* PtSnS₃Te [Cm], neutral V_S center (site 3 of 6), supercell of 24 atoms: r2SCAN+D3(BJ) D(E) averaged from about 0.4 eV below to about 0.4 eV above E_F 0.138 states/eV per atom
* SnNi₆Te₂ [I4mm], (100) surface plane, film 7.5 angstroms in thickness: optB88-vdW (remark: doubtful: it includes the strain energy of another functional's geometry) E_surf 1.11 J m-2
* Pb₄S₂SeTe [C2/m], (100) surface plane, film 21.1 angstroms in thickness: DFT-PBEsol electron affinity 4.62 eV
* Cu₄Si [I4/m], (110) surface plane, film 7.9 angstroms in thickness: DFT (r2SCAN) mean nearest-neighbour (NN) spacing 2.402 Å, extent of the slab's atomic coordinates along the surface normal 6.717 Å, separation of the closest pair of atoms 2.356 Å
* Ir₂TiCaGe [I4̄m2], (100) surface plane, film 6.0 angstroms in thickness: DFT (LDA) work function 4.06 eV
* Al₃Ga₃P₄As₂ [P4̄m2], neutral V_Al center (next to 4 P), 24-atom cell, chemical potentials of the pure elements: AM05 (remark: doubtful: it includes the strain energy of another functional's geometry) E_f 4.72 eV
* In₄ZnP₄S [R3m]: SCAN+rVV10 (remark: doubtful: it includes the strain energy of another functional's geometry) heat of formation -0.41 eV/atom
* W₃Ti₂N₅ [P6̄m2], neutral V_N center (site 3 of 3), 40-atom cell, chemical potentials of the pure elements: DFT-PBEsol E_f 1.38 eV
* ZnYMg [P6̄2m]: PET-OMAD-S (machine-learned potential) heat of formation -0.29 eV/atom
* YSc4 [I4/m]: hybrid DFT (HSE06) D(E) averaged from about 0.2 eV below to about 0.2 eV above E_F 1.449 states/eV per atom
* SnSSe [P63mc]: HSEsol computed largest energy gap near the Fermi level 1.372 eV, computed E_LUMO − E_HOMO 1.372 eV; vs observed: SnSSe (alloy, P-3m1): band gap 1.59 eV (nanostructure, diffuse reflectance)
* Ru3IrCo3 [P3m1]: PBEsol+DMFT maximum long-time d-shell magnetic moment in the paramagnetic phase 0.918 μ_B, largest unscreened (instantaneous) d-shell local moment 1.673 μ_B
* CuS₂C₂O₆F₆ [P1̄]: r2SCAN+D4 volume 12.5 Å³ per atom; vs observed: volume 13.02 Å³/atom (diffraction)
* Nb2Ni2GeSi [P4mm], Mo substituting for Nb (next to 4 Ge, 4 Nb, 4 Ni and 1 Si), 1 in 8: MACE-MPA-0 (machine-learned potential) energy of substitution 0.89 eV
* Sn₂HfSe₆ [P3̄1m], 2D sheet, 1L: DFT (LDA) computed E_g 0.23 eV
* Pt₃Ca₂Sb [R3̄m], neutral Sb_Pt center, supercell of 24 atoms: DFT (r2SCAN) avg. 1NN radial relaxation around the defect (+ outward, − inward) 0.051 Å, maximum host-atom displacement 0.157 Å